| Compound | Space group | System | lab value | Functional | Remark | Result |
|---|---|---|---|---|---|---|
| CdHg<sub>2</sub>Zn<sub>2</sub>Se<sub>5</sub> | #160 | biaxially strained by +3.6% in the (0001) plane | - | PET-OMAD-S (machine-learned potential) | - | strain energy per atom 18.11 meV per atom; avg. in-plane stress (+ = tension) 3.023 GPa |
| Ba<sub>2</sub>Sr<sub>2</sub>SSe<sub>3</sub> | #47 | - | - | HSEsol | doubtful: it includes the strain energy of another functional's geometry | formation energy referenced to the Pmmm phases of Ba<sub>4</sub>SSe<sub>3</sub> and Sr<sub>4</sub>SSe<sub>3</sub> 25.57 meV per atom |
| Zn<sub>2</sub>HfO<sub>4</sub> | #12 | - | - | PBEsol | - | formation energy -2.34 eV per atom |
| cobalt carbodiimide | #166 | - | - | PET-OMat-S (machine-learned potential) | - | single-crystal elastic constant C44 32.99 GPa; highest zone-center phonon frequency of the computed cell 1910 cm⁻¹; ν<sub>H</sub> 0.349; polycrystalline longitudinal elastic wave velocity v<sub>l</sub> 7.016 km/s; polycrystalline transverse sound velocity 3.376 km/s; Θ<sub>D</sub> (elastic) 541.3 K |
| Na2SrGeI6 | R3 | - | - | r2SCAN | without LO-TO splitting | top zone-centre optical mode 152 cm⁻¹ |
| MoMnIrNi | #47 | - | - | r2SCAN | doubtful | density of states within about 0.2 eV of the Fermi energy 0.444 states/eV per atom; mean carrier speed at the Fermi energy 4.522 10⁵ m/s; spin polarisation in the vicinity of the Fermi level -40.88 %; maximum local spin moment 3.103 μB |
| MgCd<sub>4</sub>ZnO<sub>6</sub> | #6 | - | - | PBEsol0 | - | Voigt–Reuss–Hill shear modulus 20.53 GPa; polycrystalline Young's modulus (Hill) 57.57 GPa; highest zone-center phonon frequency of the computed cell 640.8 cm⁻¹; formation energy referenced to the P-4m2 phases of Mg<sub>5</sub>ZnO<sub>6</sub> and Cd<sub>5</sub>ZnO<sub>6</sub> 6.853 meV per atom; ν<sub>H</sub> 0.402; polycrystalline longitudinal elastic wave velocity v<sub>l</sub> 4.995 km/s |
| Ti<sub>2</sub>CuAg<sub>3</sub> | #187 | - | - | PET-OMAD-S (machine-learned potential) | - | volume per atom 15.6 Å^3/atom |
| Na<sub>2</sub>In<sub>3</sub>Br<sub>2</sub>Cl<sub>3</sub> | #8 | - | - | r2SCAN | doubtful | hole eff. mass (directional harmonic avg.) 1.768 m0 |
| alpha-tungsten(VI) oxide | #130 | +3% uniaxial strain parallel to [110] | unstrained WO3 (P4/ncc): volume 13.74 Å³/atom (diffraction) | r2SCAN | - | volume per atom 14.1 Å^3/atom |
| PdAl | #198 | under +2.25% shear between [110] and [001] | - | r2SCAN | - | lowest optical-branch frequency at the BZ center (negative for an imaginary mode) 131.0 cm⁻¹ |
| sodium bromide | #136 | - | NaBr (Fm-3m): volume 26.64 Å³/atom (diffraction) | r2SCAN | - | volume per atom 36.3 Å^3/atom |